Simulation summary

Task: estimate the PBEsol result for a neutral Cl interstitial in Ca2AsCl (P3m1) (36-atom cell).
Answer: max. displacement of host atoms 0.616 Å

Task: estimate the PBE result for the Pd_Ag defect in Ta6AuAg (Pm-3) (1-in-4 replacement) (remark: doubtful).
Answer: density of states within about 0.4 eV of the Fermi energy 1.057 states/eV per atom

Task: estimate the PET-OMAD-S+D3(BJ) (machine-learned potential) result for Al2InGaTeSe3 (Cm).
Answer: ΔH_f -0.46 eV/atom

Task: estimate the PBE+D3(BJ) result for the Ga_Hg defect (next to 1 S and 3 Te) in ordered HgS0.5Te0.5 (P3m1) (1-in-18 replacement).
Answer: ΔE_sub -0.75 eV

Q: What does HSE06 give for corundum-type Rh2O3?
A: The calculated bandgap energy is 2.39 eV.
Experiment gives it an optical gap of 1.22 eV (corundum, 298 K, indirect, reflectance).

Q: What does PBEsol give for the Cd_Zn defect in ZnIn2 (I4/mcm) (12.5% Cd doping) (remark: doubtful: the k-mesh, or the interpolation on it, may be too coarse)?
A: The a-axis length is 7.075 Å, the length of lattice vector c is 5.252 Å and the mean dopant-site bond length (CN = 2) is 2.711 Å.

Task: estimate the PBE result for the V_Al^0 defect in InAlPSb (R3m) (supercell size: 28 atoms, reference: pure elements) (remark: doubtful).
Answer: formation energy 2.74 eV

Task: estimate the LDA result for the Re_Mo defect in ordered W0.5Mo0.5S2 (P-6m2) (1-in-4 replacement).
Answer: calculated widest DOS gap near the Fermi level E_F 0.561 eV and calculated E_gap (HOMO-LUMO) 0.000 eV
Measurements on undoped W0.5Mo0.5S2 (alloy, P63/mmc) find a band gap of 1.4 eV (photoluminescence at ambient conditions).

Q: What does HSE06@PBE give for BeZn2S3 (P3m1)?
A: The calculated bandgap energy is 4.01 eV.

Task: estimate the HSE06@PBE result for the V_N^0 defect (site 2 of 2) in BN (P-6m2) (supercell size: 36 atoms).
Answer: calculated widest DOS gap near the Fermi level E_F 3.449 eV, calculated E_gap (HOMO-LUMO) 0.805 eV, total spin magnetic moment of the cell 0.998 μB and maximum atom-resolved spin moment 0.043 μB
Experiment gives undoped BN (P-6m2) an optical gap of 6.04 eV (deep-UV cryogenic micro-photoluminescence of the exciton).

Task: estimate the PBEsol+U result for a (10-11)-oriented surface of TiO2 (P6_222) (thickness t = 7.8 Å).
Answer: EA 4.23 eV
As measured, TiO2 (phase not stated) has an electron affinity of 3.9 eV.

Q: What does PBE+D3(BJ) give for the Nb_W defect in WMoS2Se2 (P-6m2) (1-in-4 replacement)?
A: The a-axis length is 3.231 Å, the length of lattice vector c is 12.35 Å, the mean dopant-site bond length (CN = 6) is 2.554 Å and the per-atom volume change ΔV/V_0 is 0.573 %.

Q: What does PET-OMat-S (machine-learned potential) give for a neutral N vacancy (next to 6 Mo) in NbMo3N4 (P-6m2) (32-atom cell, from the pure elements)?
A: The formation energy is 1.29 eV.

Q: What does r2SCAN give for ZrTi4N5 (C2/m)?
A: The density of states within about 0.2 eV of the Fermi energy is 0.398 states/eV per atom.

Task: estimate the r2SCAN result for MgZnCd6S3Se5 (Cm).
Answer: electron band mass 0.13 m₀

Q: What does PBEsol give for the (001) surface of CaF2 (Pnma) (13.9 Å film)?
A: The average nearest-neighbor distance ⟨d_NN⟩ is 2.264 Å, the slab thickness d between the centres of the outermost atoms is 12.82 Å and the minimum interatomic distance is 2.209 Å.

Q: What does PBE+D3 give for a (11-20) slab of ordered Cd0.25Zn0.75S (approximately 8 Å thick, indexed in the ordered unit cell, with O on the outermost S sites)?
A: The calculated bandgap energy is 1.94 eV.

Q: What does LDA give for the I_i^0 defect in γ-CuI (32-atom cell, I-rich growth conditions)?
A: The formation energy is 2.10 eV.

Task: estimate the MS2 result for the Cd_Al defect in Al4Sb2AsP (P-42m) (1-in-16 replacement) (remark: doubtful: it includes the strain energy of another functional's geometry).
Answer: ΔE_sub 1.32 eV

Task: estimate the SevenNet-0 (machine-learned potential) result for the Cd_Ga defect (site 1 of 2) in epsilon-GaSe (1-in-16 replacement) (remark: doubtful: it includes the strain energy of another functional's geometry).
Answer: ΔE_sub 1.01 eV

Task: estimate the PET-OMat-S (machine-learned potential) result for the (110) surface of L10 NiFe (P4/mmm) (8.9 Å film).
Answer: surface energy γ 2.48 J/m2

Q: What does PBEsol give for a neutral As interstitial in B2AlAsSb2 (P3m1) (24-atom cell, from the pure elements)?
A: The formation energy is 3.18 eV.

Q: What does PBEsol give for a neutral Al-on-Zn antisite in ZnAl2O4 spinel (Fd-3m) (28-atom cell, from the pure elements)?
A: The formation energy is -0.27 eV.

Task: estimate the PBE result for a (10-10) film of AuSn (about 12 Å thick, with Cd for the outermost Sn).
Answer: work function φ 4.00 eV

Q: What does PBE+D3(BJ) give for InGaSSe (R3m)?
A: The bulk modulus B_0 is 31 GPa.

Task: estimate the r2SCAN result for a (10-10)-oriented surface of MoN (P6_3/mmc) (thickness t = 9.9 Å).
Answer: surface energy γ 2.15 J/m2

Q: What does PBEsol give for Nb6O3SiC2 (C2)?
A: The bulk modulus B_0 is 251 GPa.

Task: estimate the LDA result for BiInSb2Te6 (Cm) (remark: doubtful).
Answer: density of states within about 0.2 eV of the Fermi energy 0.078 states/eV per atom

Q: What does PBEsol give for the Be_Al defect (site 2 of 2) in Ga4Al2SbAs5 (P3m1) (25% Be doping)?
A: The a-axis length is 4.003 Å, the length of lattice vector c is 20.01 Å, the mean dopant-site bond length (CN = 4) is 2.343 Å and the per-atom volume change ΔV/V_0 is -2.453 %.

Q: What does PBEsol give for ordered In0.5Sc0.5N (P4/mmm)?
A: The a-axis length is 3.220 Å and the length of lattice vector c is 4.607 Å.

Task: estimate the PBEsol result for a 2D slab of TiPt2Te2Se4 (remark: doubtful).
Answer: ionization energy 4.57 eV

Task: estimate the PBE result for the V_As^0 defect (site 7 of 7) in InGaAl5As7 (P1) (supercell size: 28 atoms, reference: pure elements).
Answer: formation energy 3.98 eV